DFT results

crystal; symmetry; system; theory; computed energy band gap [eV]; expt.
monoclinic MoWS2Se2; Cm; ultrathin sheet, 2 layers; PBE+D3(BJ); 1.09; MoWS2Se2 (alloy, P63/mmc): optical gap = 1.74 eV (nanostructure, UV-Vis absorbance)
InGaAl2PAs3; Amm2; -; PBE+D3; 0.49; -
monoclinic ordered WTe1.5S0.5; Cm; ultrathin sheet, 2 layers; HSE06@PBE; 1.41; -
orthorhombic ZnSiN2; -; -; rSCAN; 3.85; -
HfSn2Se6; C2/m; sheet, 2 layers; optB88-vdW; 0.24; -
hcp Ir; P63/mmc; (10-10) surface, 9.5 Å film; DFT-PBE; 0.00; bulk Ir (Fm-3m): band gap = 0 eV (a metal, no gap)
indium phosphide InP; -; (110) surface plane, 8.3 Å film; HSEsol; 1.91; bulk InP (cubic (-43m), F-43m): band gap = 1.35 eV
alpha-quartz GeO2; P3_221; (0001) surface plane, 9.6 Å film; WC; 3.39; bulk GeO2 (hexagonal, quartz type, P3121): band gap = 6.6 eV
hexagonal Co-Cu compound CoCu; P-6m2; (11-20) surface plane, 5.0 Å film; DFT-PBE; 0.00; -
rhombohedral Al4InP3As2; R3m; (11-20) surface plane, 6.0 Å film; DFT-PBE; 0.50; -
4H-SiC; P63mc; (10-10) surface, 8.0 Å film, hydrogen-capped; HSE06@PBE; 3.77; bulk SiC (4H polytype, P63mc): band gap = 3.26 eV
beta-Ge3N4; P6_3/m; -; DFT-HSE06; 3.24; -
wurtzite ZnO; P63mc; (10-10) surface, 8.5 Å film; HSE06@PBE; 2.62; bulk ZnO (P63mc): band gap = 3.2 eV (300 K)
monoclinic ZrSiGe2O8; P2/m; -; GW (G₀W₀@PBEsol); 3.56; -
Mg4ZnO5; Immm; (010) surface, 8.4 Å film; DFT-PBEsol; 2.79; -
trigonal hafnium tantalum carbide HfTa2C3; P-3m1; (10-10) surface plane, 8.3 Å film; DFT-PBE; 0.00; -